Simulation summary

SrPdP [No. 187] was studied in SevenNet-0 (machine-learned potential), where its elastic stiffness coefficient c44 equals 15.36 GPa, its ν_VRH equals 0.376, its v_L (polycrystal) equals 4.212 km s⁻¹, its transverse acoustic velocity v_T in polycrystalline form equals 1.877 km s⁻¹ and its Debye temperature from elastic constants equals 224.1 K.
LiZrIrSn [No. 216] was studied in r2SCAN (remark: without LO-TO splitting), where its highest Γ-point phonon frequency equals 376 cm-1.
Within HSE06+D3, GaSBr [No. 12] is found to have a computed E_gap of 3.52 eV.
Within HSE06, LiAgPbF6 [P312] is found to have an electron effective mass of 0.76 m₀.
pyrite-type SiAs2 [Pa-3] was studied in HSE06, where its computed E_gap equals 0.00 eV.
Within PBEsol, SrBi2O6 [No. 162] (+1.5% biaxial strain in the (10-10) plane) is found to have a volume of 16.2 Å^3/atom. Experiment gives unstrained SrBi2O6 (P-31m) a volume of 15.77 Å³/atom (diffraction).
Within WC, ordered Ba0.5Sr0.5Te [No. 123] (+2% uniaxial strain along [001]) is found to have a volume of 39.8 Å^3/atom.
Within DSH, CaSc2TiO6 [No. 148] is found to have a computed minimum vertical band gap of 7.119 eV.
CrPtS2 [No. 166] was studied in r2SCAN (remark: doubtful: it relaxed to a cell whose proportions differ from the given one's by over 8%), where its net magnetic moment μ equals 0.70 μ_B/atom.
Within PBEsol, V5Au [No. 65] is found to have a lowest ω_opt(Γ) (< 0 if imaginary) of 116.0 cm-1.
Within MACE-MPA-0 (machine-learned potential), InGaB2P3Sb [No. 8] (remark: doubtful: it relaxed to a cell whose proportions differ from the given one's by over 8%) is found to have a formation energy from the elements of 0.01 eV/atom.
Within rev-vdW-DF2, Ti3W3Au2 [No. 155] is found to have a computed E_gap of 0.00 eV.
NiZnTe [No. 216] was studied in HSE06, where its incompressibility equals 100 GPa.
Within r2SCAN, Ni8Ga [No. 139] is found to have a density of states N(E) averaged over approximately E_F ± 0.2 eV of 0.997 states/eV per atom, a DOS spin polarization near E_F of -63.12 % and a maximum spin magnetic moment on a single atom of 0.607 Bohr magnetons.
Within PBEsol, BaSiSe3 [No. 12] (remark: doubtful) is found to have a directionally averaged hole effective mass (harmonic mean) of 0.773 m₀.
La5PdSn2 [I4/mmm] was studied in LAK (remark: doubtful: it includes the strain energy of another functional's geometry), where its ΔH_mix relative to Pd3Sn (Pm-3m) and La3Sn (Pm-3m) equals -18.00 meV per atom.
Sr2F2ClBr [No. 99] was studied in HLE16, where its computed E_gap equals 7.09 eV.
Within r2SCAN+D3(BJ)-ATM, CsTlO2 [R-3m] (-1.5% biaxial strain in the (0001) plane) is found to have a computed E_gap of 1.57 eV.
bismuth(III) oxide [No. 114] was studied in PBEsol, where its volume equals 16.9 Å^3/atom. In experiments on it, the volume is 16.91 Å³/atom (diffraction).
Within rev-vdW-DF2, TaWAu8 [No. 65] is found to have a density of states N(E) averaged over approximately E_F ± 0.2 eV of 0.444 states/eV per atom.
TaAu [Cmcm] was studied in HSE06, where its incompressibility equals 198 GPa.
Within LDA, ordered Mg0.5Hg0.5Se [No. 122] is found to have a volume of 26.9 Å^3/atom.
Within r2SCAN, CaBi2ZrO6 [R-3] is found to have an electron effective mass of 0.60 m₀.
W2IrRh [P4/mmm] was studied in PBEsol, where its density of states N(E) averaged over approximately E_F ± 0.2 eV equals 0.474 states/eV per atom, its average electron speed at the Fermi level equals 6.848 10⁵ m/s, its G_H equals 188.4 GPa, its polycrystalline Young's modulus (Hill) equals 477.5 GPa, its elastic stiffness coefficient c11 equals 690.5 GPa and its elastic stiffness coefficient c12 equals 106.6 GPa.